Computed values

When monoclinic BaScBS4 (space group P21/m) is calculated with r²SCAN, the hull distance is 73 meV/atom, the cohesive energy of the solid is 5.10 eV atom⁻¹ and the crystal density is 3.61 g cm⁻³.
When Ca3Cu2Sn4 (space group C2/m) is calculated with r²SCAN, the bulk elastic modulus is 53 GPa.
We ran r2SCAN+U on trigonal KZnCrF6 (space group P-31c) and found that its shortest Cr–F distance is 1.92 angstrom, its shortest Zn–F distance is 2.04 angstrom and its shortest K–F distance is 2.65 angstrom.
When monoclinic LiSbSiO5 (space group C2/c) is calculated with r²SCAN, the average atomic basin volume of lithium from Bader analysis is 3.3 Å3, the average atomic basin volume of antimony from Bader analysis is 8.5 Å3, the average atomic basin volume of silicon from Bader analysis is 2.8 Å3 and the average atomic basin volume of oxygen from Bader analysis is 15.6 Å3.
We ran r2SCAN with spin–orbit coupling on rhombohedral Li2TlYBr6 (space group R3) and found that its r2SCAN band gap with spin-orbit coupling is 3.78 eV.
When monoclinic Li3CeNp2Se6 (space group C2/m) is calculated with r²SCAN, the Ce-site μ_spin magnitude (incl. SOC) is 1.05 μB, the Np-site μ_spin magnitude (incl. SOC) is 3.59 μB and the total spin moment (SOC included) is 8.75 μB per formula unit.
When orthorhombic SrLaAuTe3 (space group Pnma) is calculated with r2SCAN+rVV10, the occupied Te 5s band centre relative to the VBM is -10.81 eV, the number of electrons in occupied 5p states per Te atom is 4.7 and the occupied Te 5p band centre relative to the VBM is -2.21 eV.
When trigonal WMo2Te4Se2 (space group P3m1) is calculated with r2SCAN+rVV10, the pressure coefficient of the band gap dE_g/dP is 58.6 meV/GPa, the theoretical volume deformation potential of the band gap aV is -1.84 eV, the theoretical volume deformation potential of the minimum direct band gap is -1.84 eV and the modulus of hydrostatic compression is 31.4 GPa.
When tetragonal Hf4FePd (space group P4/mcc) is calculated with r²SCAN, the electronic density of states at the Fermi level N(EF) is 1.03 per eV per atom.
We ran r2SCAN+U on A-site-ordered perovskite YCu3Co4O12 and found that its elastic constant C11 is 467 GPa, its elastic constant C12 is 140 GPa and its elastic constant C44 is 122 GPa.
When Mg3ZrCo8 (space group R3m) is calculated with r²SCAN, the local magnetic moment on Zr is -0.42 μB.
When DyIrGe2 (space group Immm) is calculated with r²SCAN, the G is 60.9 GPa, the Young's modulus is 159 GPa, the negative ratio of transverse to axial strain is 0.31, the crystal density is 11 g cm⁻³, the modulus of hydrostatic compression is 136 GPa and the AU is 0.53.
When orthorhombic SrMgSi2 (space group Pnma) is calculated with r²SCAN, the worst-axis ρ0λ is 72.5 ×10⁻¹⁶ Ω m².
We ran r2SCAN+rVV10 on InTe2 (space group C2/m) and found that its electronic density of states at the Fermi level N(EF) is 0.063 per eV per atom.
When monoclinic LaPdCuSn2 (space group P21/m) is calculated with r²SCAN, the number of electrons in occupied 5d states per La atom is 2.1, the band center ε_5d − EF of occupied La states is -2.20 eV, the number of electrons in occupied 4f states per La atom is 0.2, the band center ε_4f − EF of occupied La states is -1.58 eV, the number of electrons in occupied 4d states per Pd atom is 9.3 and the band center ε_4d − EF of occupied Pd states is -3.53 eV.
We ran r²SCAN on La8Mg2Al (space group C2/m) and found that its elastic constant C11 is 63.3 GPa, its elastic constant C12 is 16.5 GPa, its elastic constant C13 is 11.9 GPa, its elastic constant C22 is 59.2 GPa, its elastic constant C23 is 22.8 GPa and its elastic constant C33 is 62.6 GPa.
We ran r²SCAN on TaCoRhGa (space group F-43m) and found that its theoretical VBM-to-CBM gap of the insulating spin channel is 0.82 eV.
We ran r2SCAN+rVV10 on rhombohedral NaPuTeSe (space group R3m) and found that its density-of-states mass of conduction electrons is 14 m_e, its Nc at room temperature is 1.3e+21 per cm³, its CB1–CB2 separation within the CBM spin channel is 0.00 eV, its energy distance to the bottom of the conduction band of opposite spin is 1.21 eV, its effective hole mass is 0.71 m_e and its density of states effective mass of holes is 0.90 m_e.
When monoclinic SrPb2Br6·5H2O (space group C2/c) is calculated with r2SCAN shifted to the HSE06 gap, the E_onset (direct absorption, α = 1/μm) is 4.63 eV, the theoretical energy difference ΔE (absorption onset minus band gap) is 0.12 eV, the E_onset (direct absorption, α = 10/μm) is 4.75 eV, the optical absorption coefficient for vertical transitions at a wavelength of 589 nm is 0.00 per μm and the ideal solar cell efficiency for a 0.5 μm thick absorber with direct absorption only is 0.0 %.
When SrNiGe (space group P213) is calculated with r²SCAN, the ΔEf is -0.6 eV atom⁻¹.
We ran r²SCAN on tetragonal Y2Ni3CuSi4 (space group P-4m2) and found that its average net Bader charge per Y atom is 1.73 e, its average net Bader charge per Ni atom is -0.89 e, its average net Bader charge per Cu atom is -0.39 e and its average net Bader charge per Si atom is -0.10 e.
When C5H5AuClNO (space group P-1) is calculated with r2SCAN+rVV10 shifted to the HSE06 gap, the E_onset (direct absorption, α = 1/μm) is 3.04 eV, the theoretical energy difference ΔE (absorption onset minus band gap) is 0.14 eV, the E_onset (direct absorption, α = 10/μm) is 3.10 eV, the optical absorption coefficient for vertical transitions at a wavelength of 589 nm is 0.00 per μm and the ideal solar cell efficiency for a 0.5 μm thick absorber with direct absorption only is 4.2 %.
We ran r2SCAN+rVV10 on C4H14MnN8O6 (space group P-1) and found that its electric field gradient Vzz at Mn is 3.93 ×10²¹ V/m², its asymmetry parameter of the electric field gradient at Mn is 0.88, its size of the Mn NMR quadrupolar coupling CQ is 31.3 MHz and its highest Mn NQR frequency is 8.45 MHz.
We ran r2SCAN+rVV10 on orthorhombic Ga4BiAs3 (space group Amm2) and found that its reflectivity at 450 nm is 41 %, its reflectivity at 550 nm is 41 %, its reflectivity at 633 nm is 42 % and its reflectivity at 650 nm is 42 %.
We ran r2SCAN+rVV10 shifted to the HSE06 gap on triclinic C16H13ClO2S (space group P-1) and found that its static index of refraction (electronic only) is 1.91, its clamped-ion dielectric permittivity ε(∞) is 3.64, its n at 589 nm is 2.01, its Δn (long-wavelength limit) is 0.576, its birefringence value (Δn) at λ = 589 nm is 0.734 and its Abbe number Vd is 11.
We ran r2SCAN+rVV10 on triclinic C5H4CdN10 (space group P-1) and found that its atomic volume is 11 Å^3/atom. As measured, it has a volume of 11.78 Å³/atom (298 K, diffraction).
We ran r²SCAN on orthorhombic Ca3Mg2Al (space group Cmmm) and found that its partial DOS of Ca 3d states at EF per eV and Ca atom is 0.61 and its partial DOS of Al 3p states at EF per eV and Al atom is 0.78.
When rhombohedral Sc2Zn16Si (space group R3m) is calculated with r²SCAN, the perceptual lightness L* is 82, the colour parameter a* is 1, the b* is -4 and the C*ab is 4.
When monoclinic CuSbSe2 (space group Pm) is calculated with r2SCAN+rVV10, the total DOS at the Fermi energy calculated with SOC is 0.04 per eV per atom.
We ran r²SCAN on trigonal PtCrPaO6 (space group P-31c) and found that its electric field gradient Vzz at Cr is -0.009 ×10²¹ V/m², its asymmetry parameter of the electric field gradient at Cr is 0.00, its size of the Cr NMR quadrupolar coupling CQ is 0.033 MHz, its highest Cr NQR frequency is 0.017 MHz, its electric field gradient Vzz at O is 13.1 ×10²¹ V/m² and its asymmetry parameter of the electric field gradient at O is 0.51.
We ran r2SCAN+rVV10 on C32H24Br4N8O10Zn (space group P-1) and found that its me* along a is 1.5 m_e.
We ran r²SCAN on tetragonal Sc2Hf2BiSb (space group I4mm) and found that its number of electrons in occupied 6p states per Bi atom is 3.8, its band center ε_6p − EF of occupied Bi states is -3.44 eV, its number of electrons in occupied 5s states per Sb atom is 1.5, its band center ε_5s − EF of occupied Sb states is -10.27 eV, its number of electrons in occupied 5p states per Sb atom is 3.8 and its band center ε_5p − EF of occupied Sb states is -3.56 eV.